Computed values

Task: estimate the PET-OMAD-S (machine-learned potential) result for tetragonal AlTiW2 (#123).
Answer: formation energy 0.07 eV per atom

Q: What does MS2 give for rhombohedral HgSeTeZn (#160) (remark: doubtful: it includes the strain energy of another functional's geometry)?
A: The formation energy is -0.31 eV per atom.

Task: estimate the PBE result for hexagonal Cu2NbTi (#187).
Answer: formation energy 0.17 eV per atom

Task: estimate the PBEsol result for trigonal Al2C2Ti3W (#156).
Answer: formation energy -0.65 eV per atom

Q: What does r2SCAN give for Ruddlesden-Popper CdCl4Cs2?
A: The formation energy is -1.93 eV per atom.
In experiments on it, the formation enthalpy is -1326 kJ/mol (powder, 298.1 K, solution calorimetry).

Q: What does PBEsol give for cadmium thiogallate (CdGa2S4)?
A: The formation energy is -0.70 eV per atom.

Task: estimate the PBEsol result for Y4CdHg3 (Im-3m).
Answer: formation energy -0.55 eV per atom

Task: estimate the PBEsol result for tetragonal C2TiZr (#141).
Answer: formation energy -0.85 eV per atom

Task: estimate the rSCAN result for trigonal GaN2Y (#156) (remark: doubtful: it includes the strain energy of another functional's geometry).
Answer: formation energy -0.99 eV per atom

Task: estimate the PBE result for SiGe (P-6m2).
Answer: formation energy 0.04 eV per atom

Q: What does PET-MAD-S 1.6 (machine-learned potential) give for tetragonal AsB2Bi (#115)?
A: The formation energy is 0.44 eV per atom.

Q: What does PBEsol give for TiNiSi (F-43m)?
A: The formation energy is -0.82 eV per atom.

Task: estimate the PBE result for CsCl-type IrGa (Pm-3m) (remark: doubtful: it includes the strain energy of another functional's geometry).
Answer: formation energy -0.31 eV per atom
Measurements on it find a formation enthalpy of -86.6 kJ/mol (298 K, direct synthesis calorimetry).

Task: estimate the PET-OMAD-S (machine-learned potential) result for Al3AsSb2 (P3m1).
Answer: formation energy -0.19 eV per atom

Task: estimate the SCAN result for ZrTiC (R3m) (remark: doubtful: it includes the strain energy of another functional's geometry).
Answer: formation energy -0.72 eV per atom

Q: What does rev-vdW-DF2 give for hexagonal N4Nb2TaZr (#187) (remark: doubtful: it includes the strain energy of another functional's geometry)?
A: The formation energy is -1.45 eV per atom.

Task: estimate the PBEsol result for tetragonal CN2NbZr2 (#107).
Answer: formation energy -1.41 eV per atom

Q: What does BLYP give for A15 CoV3?
A: The formation energy is -0.19 eV per atom.

Task: estimate the LDA result for rhombohedral Al2NP (#160).
Answer: formation energy -0.81 eV per atom

Task: estimate the PBEsol result for tetragonal Co2RhTa (#123).
Answer: formation energy -0.37 eV per atom

Q: What does MACE-MPA-0 (machine-learned potential) give for tetragonal HfN3Zr2 (#139)?
A: The formation energy is -1.77 eV per atom.

Task: estimate the PET-OMAD-S (machine-learned potential) result for Zr2TaB6 (R-3m).
Answer: formation energy -0.98 eV per atom

Q: What does PBEsol+D3(BJ) give for cubic GeLi2Zn (#216) (remark: doubtful: it includes the strain energy of another functional's geometry)?
A: The formation energy is -0.39 eV per atom.

Q: What does r2SCAN give for tetragonal GeVW (#107)?
A: The formation energy is -0.02 eV per atom.